Computed values

With PET-OMAD-S+D3(BJ) (machine-learned potential), we obtain for Cu2SnCl6 in R3 a volume per atom of 21.4 A^3/atom.
Calculations on orthorhombic TaNbPt in Fmmm with SevenNet-l3i5 (machine-learned potential) (remark: doubtful: it relaxed to a cell whose proportions differ from the given one's by over 8%) yield a volume per atom of 18.1 A^3/atom.
With DFT-PBEsol, we obtain for trigonal TaTiSi2C4 in P3m1 a volume per atom of 11.9 A^3/atom.
Calculations on cubic BaSrZnSeO6 in F-43m with sX-LDA yield a volume per atom of 11.4 A^3/atom.
With HSE03, we obtain for orthorhombic Mg2HfTiAg8 in Immm a volume per atom of 17.8 A^3/atom.
Calculations on trigonal CdAs2 in P-3m1 with DFT-PBEsol yield a volume per atom of 21.3 A^3/atom.
Calculations on InGaAs2 in Cm (+0.75% biaxial strain in the (001) plane) with DFT-r2SCAN yield a volume per atom of 25.8 A^3/atom.
With DFT (LDA), we obtain for tetragonal SnGe3Si6 in I-4m2 (-2% uniaxial strain along [110]) a volume per atom of 21.2 A^3/atom.
Calculations on Nb2Ti2C3 in R3m with PET-OMAD-S (machine-learned potential) yield a volume per atom of 11.8 A^3/atom.
Calculations on tetragonal CdHgSe2 in P4/mmm with vdW-DF-cx yield a volume per atom of 23.4 A^3/atom.
With BEEF-vdW, we obtain for monoclinic RhPt5 in C2/m a volume per atom of 15.7 A^3/atom.
Calculations on hexagonal LaPdAl in P-6m2 with BEEF-vdW yield a volume per atom of 24.0 A^3/atom.
With DFT-HSE06, we obtain for rhombohedral Ga3AlPSb3 in R3m a volume per atom of 26.8 A^3/atom.
With HSE12s+SOC, we obtain for MoZn2Ga in P4/mmm a volume per atom of 14.5 A^3/atom.
Calculations on rhombohedral La2Ru3Pt in R-3m with SevenNet-0 (machine-learned potential) yield a volume per atom of 19.4 A^3/atom.
With HISS, we obtain for orthorhombic Ta5Ru in Cmmm (+1.5% uniaxial strain along [100]) a volume per atom of 17.2 A^3/atom.
With DFT (LDA), we obtain for MgCd5S2Te4 in P3m1 (at 6 GPa) a volume per atom of 26.6 A^3/atom.
With DFT-HSE06, we obtain for Nb5Si in Cmmm a volume per atom of 17.0 A^3/atom.
With rVV10, we obtain for triclinic Sb2S3 in P-1 a volume per atom of 28.6 A^3/atom. As measured, Sb2S3 (Pnma) has a volume of 24.37 Å³/atom (diffraction).
With DFT-r2SCAN, we obtain for Al3As2Sb in P3m1 a volume per atom of 25.0 A^3/atom.
Calculations on hexagonal Pt2B in P63/mmc with SCAN yield a volume per atom of 12.4 A^3/atom.
With r²SCAN+SOC, we obtain for orthorhombic TiNb2Mo3 in Cmmm a volume per atom of 16.4 A^3/atom.
Calculations on orthorhombic V5Pb in Cmmm with DFT-PBEsol yield a volume per atom of 14.5 A^3/atom.
Calculations on monoclinic HfZrS2Se2 in Cm with PET-MAD-S 1.6+D3(BJ) (machine-learned potential) yield a volume per atom of 23.9 A^3/atom.